DFT results

formula & space group & system & experimental value & functional & remark & result \\
\hline
GeHf$_5$N$_8$ & Pm, no. 6 & - & - & HSE06 & - & calculated E$_g$ 2.52 eV \\
CoNiAs2 & P-3m1 & - & - & vdW-DF2 & - & volume per atom 15.8 Å3/atom \\
MgGa$_2$GeN$_4$ & Pmm2, no. 25 & (001) biaxial strain, ε = +1% & - & PET-MAD-S 1.6 (machine-learned potential) & - & minimum optical phonon frequency ω$_{min}$ at the Γ point (imaginary modes negative) 147.3 cm^-1 \\
TiAg & P4/nmm, no. 129 & in the unit cell of TiCu & - & PBEsol & - & mean nearest-neighbour distance 2.598 Å; mean distance between the silver site and the 9 closest atoms 2.653 Å \\
PbH$_2$GeO$_4$ & I-42d, no. 122 & 6 GPa & - & CHGNet 0.3.0 (machine-learned potential) & - & volume per atom 11.2 Å3/atom \\
InTe & - & 2D form, in the unit cell of InSe & - & HSE06 & - & electron affinity 3.39 eV \\
CuGaOSe & P3m1, no. 156 & - & - & SCAN & doubtful & ⟨v$_F$⟩ 3.493 10⁵ m/s \\
Ca$_2$Sc$_2$CAs$_2$ & P-6m2, no. 187 & in the unit cell of Sr$_2$Sc$_2$CAs$_2$ & - & PBEsol & - & calculated E$_g$ 0.00 eV \\
Ga$_3$AlN$_2$AsP & Cm, no. 8 & (010) biaxial strain, ε = +0.75% & - & LDA & - & first-shell N bond distance (max.) 2.050 Å; out-of-plane strain normal to (010) -0.617 % \\
Bi$_2$Te$_3$ & - & 2D form, biaxial in-plane strain ε = +1% & - & PBE0@PBE & - & calculated E$_g$ 1.92 eV \\
Ga$_3$P$_2$As & Imm2, no. 44 & - & - & GFN1-xTB (tight binding) & - & volume per atom 22.9 Å3/atom \\
CrSBr & - & 2D form, uniaxial ΔL/L$_0$ = +2.4% along the in-plane direction orthogonal to a shortest lattice vector & - & MS2 & - & max. atomic spin moment m$_s$ 2.761 μ_B \\
La$_2$O$_3$ & Pbcn, no. 60 & - & La2O3 (P-3m1): band gap = 5.9 eV & PBEsol & - & calculated E$_g$ 3.90 eV \\
Sc$_2$YN$_3$ & Immm, no. 71 & - & - & PET-OMAD-S (machine-learned potential) & without LO-TO splitting & ω$_{max}$(Γ) 552 cm^-1 \\
La$_2$FeCoSi$_2$ & P-4m2, no. 115 & (001) biaxial strain, ε$_∥$ = -2.25%, ε$_⊥$ = 0 & - & PBEsol & - & E$_{strained}$ − E$_{unstrained}$ 14.94 meV/atom; mean in-plane stress σ$_∥$ (positive = tensile) -5.738 GPa \\
wurtzite GaN & - & (0001) biaxial strain, ε = -0.5% & unstrained GaN (P63mc): highest zone-centre phonon = 692 cm⁻¹ (300 K, inelastic x-ray scattering) & PBEsol & without LO-TO splitting & ω$_{max}$(Γ) 682 cm^-1 \\
Ga3AsSb2 & I-4m2 & - & - & PBEsol & - & volume per atom 26.7 Å3/atom \\
MgZn$_3$Sn$_2$Si$_2$N$_8$ & C2, no. 5 & uniaxially strained by +2.4% along [100] & - & HSE06@PBE & - & calculated direct band gap 2.654 eV \\
rosiaite-type SrSb$_2$O$_6$ & - & (0001) biaxial strain, ε = -1.2% & - & RPBE+D3 & - & calculated direct band gap 3.420 eV \\
K$_4$SbTaO$_6$ & P3, no. 143 & uniaxially strained by -1.5% along [0001] & - & HSE06@PBE & - & calculated E$_g$ 4.28 eV \\
Cs₂NaSbCl₆ double perovskite & Fm3̄m & - & - & PET-MAD-S 1.6 (machine-learned potential) & - & volume per atom 31.3 Å3/atom \\
cubic K3Bi & Fm-3m & +1% uniaxial strain along [110] & - & rev-vdW-DF2 & - & E$_{strained}$ − E$_{unstrained}$ 0.197 meV/atom; σ$_{uniaxial}$ (tensile > 0) 0.149 GPa \\
cubic TiH$_2$ & - & (110) biaxial strain, ε$_∥$ = -2.25%, ε$_⊥$ = 0 & - & PET-OMat-S (machine-learned potential) & - & minimum optical phonon frequency ω$_{min}$ at the Γ point (imaginary modes negative) 1134 cm^-1 \\
HfRuN & Pm, no. 6 & - & - & LDA & - & mean density of states in a window of roughly ±0.4 eV centred on E$_F$ 0.585 states/eV per atom \\
AgCrO$_2$ & C2/m, no. 12 & - & - & LDA & - & max. atomic spin moment m$_s$ 2.377 μ_B \\
PbSi & F-43m, no. 216 & - & - & RPBE & doubtful: it includes the strain energy of another functional's geometry & energy relative to the I-4m2 phase -182.8 meV/atom \\
NaLiO & F-43m, no. 216 & - & - & PBE & - & lattice parameter a 5.221 Å; mass per unit volume 2.143 g/cm3; mean nearest-neighbour distance 2.261 Å; minimum nearest-neighbour distance for Li 2.261 Å \\
Cs$_2$TlFeF$_6$ & Fm-3m, no. 225 & +3.38% shear, axes [110] and [001] & - & SevenNet-0 (machine-learned potential) & - & E$_{strained}$ − E$_{unstrained}$ 0.644 meV/atom; tangential stress 0.296 GPa \\
TaNbN$_2$ & Pmm2, no. 25 & Pmm2-type order, 50% pairs of dissimilar atoms & - & r2SCAN & - & mean density of states in a window of roughly ±0.4 eV centred on E$_F$ 0.061 states/eV per atom \\
HfSn & P2$_1$3, no. 198 & - & volume = 21.88 Å³/atom (diffraction) & MACE-MPA-0 (machine-learned potential) & - & volume per atom 22.7 Å3/atom \\
SrMnO$_3$ & I4/mcm, no. 140 & - & SrMnO3 (P63/mmc): volume = 11.64 Å³/atom (diffraction) & PBEsol & - & volume per atom 10.7 Å3/atom \\
beta-Si3N4 & P63/m & -2.4% biaxial strain in the (0001) plane & unstrained Si3N4 (P63/m): volume = 10.39 Å³/atom (200 K, diffraction) & r2SCAN & - & volume per atom 10.0 Å3/atom \\